According to r²SCAN+U, VTiLa2O6 (R-3, rhombohedral) has a computed electronic band gap of 0.98 eV.
At the DFT-r2SCAN level, CaLiN (P-62m, hexagonal) shows an E_form of -0.70 eV/atom. When CaLiN (Pnma) is measured, the formation enthalpy is -217 kJ/mol (powder, high-temperature oxide melt drop solution calorimetry).
According to rev-vdW-DF2, NaBiS2 (C2/c) has an average volume per atom of 23.6 Å3/atom.
According to G0W0 with the Bethe-Salpeter equation (from r²SCAN), BaSiB2O6 (P1, triclinic) (remark: estimated for the indirect exciton, with the direct one at 8.16 eV) has a computed optical band gap (G0W0-BSE) of 8.05 eV.
At the DFT-PBE level, PdNb3H3 (P4/mmm, tetragonal) (element: H) shows an energy above hull (E_hull) of the H-free host framework of 10 meV/atom.
According to DFT-PBE, Al2SiO5 (C2/c, monoclinic) has a net magnetic moment μ of 0.00 μB per atom.
At the DFT-r2SCAN level, FeF3 (Pm-3m) shows an average volume per atom of 14.2 Å3/atom. In experiments on FeF3 (R-3c), the volume is 12.98 Å³/atom (diffraction).
According to DFT-PBE, AlFe3 (Pm-3n, cubic) has an average volume per atom of 12.1 Å3/atom.
At the r²SCANh level, AlY3O6 (R-3, rhombohedral) shows a computed E_g (direct) of 6.16 eV, a mass per unit volume of 4.99 g/cm3 and an E_hull (compound itself excluded from the hull) of 61 meV/atom.
According to DFT-r2SCAN, TaHf2LuO8 (C2, monoclinic) has an E_form of -3.61 eV/atom.
According to DFT-r2SCAN, CrBe2F6 (P-1, triclinic) has a maximum local moment m_max of 2.81 μ_B, a volume magnetization μ_0M of 0.00 T and a ferromagnetic stabilization energy relative to the lowest competing magnetic order of -277 meV per magnetic atom.
At the r²SCAN+U+rVV10 level, KNbVF6 (Pmmm) shows a maximum local moment m_max of 2.25 μ_B, a volume magnetization μ_0M of 0.00 T and a ferromagnetic stabilization energy relative to the lowest competing magnetic order of -29 meV per magnetic atom.